Simulation summary

formula  symmetry  measured  theory  result
Zr3TiN4  R-3m  -  r2SCAN  ⟨q_Bader⟩(Zr) 1.99 e; ⟨q_Bader⟩(Ti) 1.80 e; ⟨q_Bader⟩(N) -1.94 e
PtTeSe4  C2/m, no. 12  -  HSE06  computed minimum direct energy gap 0.74 eV; computed Eg^SOC 0.11 eV; computed direct band gap with SOC 0.76 eV
Mn7AuN2  P4/mmm, no. 123  -  r2SCAN  DOS at the Fermi level 0.28 per eV per atom
LaAg2Ga  Amm2  -  r2SCAN  elastic tensor component C11 98.7 GPa; elastic tensor component C12 64.6 GPa; elastic tensor component C13 53.2 GPa; elastic tensor component C22 118 GPa; elastic tensor component C23 48.9 GPa; elastic tensor component C33 106 GPa
Mg4Cu2Ga5  P2/m, no. 10  -  r2SCAN  ⟨q_Bader⟩(Mg) 1.57 e; ⟨q_Bader⟩(Cu) -1.07 e; ⟨q_Bader⟩(Ga) -0.83 e
Na4YSc3Se8  R-3m, no. 166  -  r2SCAN  average Bader volume of Na 9.5 Å3; average Bader volume of Y 14.7 Å3; average Bader volume of Sc 10.9 Å3; average Bader volume of Se 36.6 Å3
C14H12O6S3  C2/c, no. 15  -  r2SCAN+rVV10  occupation n_3p per S atom 3.0; band center ε_3p − E_VBM of occupied S states -4.70 eV
Sr3RhGe3  Cmcm, no. 63  -  r2SCAN  resistivity–mean free path product along the worst axis 152 ×10⁻¹⁶ Ω m²
Ti8RhBi2  C2/m, no. 12  -  r2SCAN  computed energy band gap 0.0 eV
RbBa2USe5  Immm, no. 71  -  r2SCAN+rVV10  electron effective mass mn* (density of states) 8.4 m₀; effective density of states in the conduction band at 300 K 6.1e+20 cm⁻³; separation between the lowest conduction band and the next one of the same spin 0.00 eV; hole mass 1.2 m₀; density of states effective mass of holes 2.8 m₀; Nv at 300 K 1.2e+20 cm⁻³
TaRh3Zn2  Cmmm, no. 65  -  r2SCAN  ⟨q_Bader⟩(Ta) 1.56 e; ⟨q_Bader⟩(Rh) -0.78 e; ⟨q_Bader⟩(Zn) 0.39 e
MnGe  P63/mmc  MnGe (cubic B20, P213): bulk modulus 106 GPa (powder, neutron diffraction under pressure)  r2SCAN  bulk modulus B 93 GPa
Ba2PtSnO6  R-3m, no. 166  -  r2SCAN  occupation n_5p per Ba atom 5.9; band center ε_5p − E_VBM of occupied Ba states -11.46 eV; occupation n_5d per Pt atom 7.6; band center ε_5d − E_VBM of occupied Pt states -3.62 eV; occupation n_5s per Sn atom 0.6; band center ε_5s − E_VBM of occupied Sn states -7.14 eV
C7H3NO4Pb  P2_1/c, no. 14  -  r2SCAN+rVV10  in-plane electron mass 6.8 m₀; electron effective mass mn* (density of states) 5.5 m₀; effective density of states in the conduction band at 300 K 3.2e+20 cm⁻³; energy difference between the first and second conduction bands 0.00 eV; hole mass 4.5 m₀; hole eff. mass (in-plane) 3.3 m₀
NaZr2VF11  C2/m, no. 12  -  r2SCAN+U  electron effective mass 6.20 m₀
CsCaH2F  P4/mmm, no. 123  -  r2SCAN  hole eff. mass (ab plane) 0.91 m₀; hole mass parallel to the c-axis 1.0 m₀
Ba3Mg3Zn2  Cmcm  -  r2SCAN  shortest Zn–Zn distance 2.46 Å; first-neighbor distance r(Mg–Zn) 2.82 Å; first-neighbor distance r(Ba–Zn) 3.51 Å; first-neighbor distance r(Ba–Mg) 3.57 Å
Zr3NiCuAuAl3  P-6, no. 174  -  r2SCAN  Drude plasma frequency 2.34 eV; √⟨v_F²⟩ 3.12 ×10⁵ m/s; electrical resistivity times electron MFP 29.3 ×10⁻¹⁶ Ω m²; lowest Drude plasma frequency 1.61 eV; ωp,max 3.34 eV; resistivity–mean free path product along the best axis 14.5 ×10⁻¹⁶ Ω m²
PtTi3S8  R-3m  -  r2SCAN+rVV10  energy above the hull (EAH) 63 meV per atom; cohesive energy of the solid 4.97 eV/atom; ρ 4.16 g/cm^3; ΔHf (incl. SOC) -1.186 eV/atom
SrPtZn  Pnma, no. 62  -  r2SCAN  first-neighbor distance r(Pt–Zn) 2.65 Å; first-neighbor distance r(Sr–Pt) 3.12 Å
YbCl2  Pbca, no. 61  -  r2SCAN  elastic tensor component C11 67.2 GPa; elastic tensor component C12 19.5 GPa; elastic tensor component C13 24.7 GPa; elastic tensor component C22 51.6 GPa; elastic tensor component C23 29.6 GPa; elastic tensor component C33 77.6 GPa
Y5MgIn6  Immm, no. 71  -  r2SCAN  ⟨q_Bader⟩(Y) 1.38 e; ⟨q_Bader⟩(Mg) 1.30 e; ⟨q_Bader⟩(In) -1.37 e
KAg2Sb2  C2/m, no. 12  -  r2SCAN+rVV10  atomic volume 26 Å^3/atom
Na2Tl3I3Br2  I4/mmm, no. 139  -  r2SCAN shifted to the HSE06 gap + SOC  ordinary refractive index at 589 nm 2.37; n (E ∥ c, λ = 589 nm) 2.23